Calculated properties

Task: estimate the PET-MAD-S 1.6 (machine-learned potential) result for AlInO$_4$Zn (space group R3m, #160).
Answer: atomic volume 11.2 Å^3/atom

Measurements on Ag3Sn (Pmmn) find a volume of 18.49 Å³/atom (diffraction).
Q: What does PET-OMat-S (machine-learned potential) give for ε-Ag$_3$Sn (space group Pmmn, #59)?
A: The atomic volume is 19.5 Å^3/atom.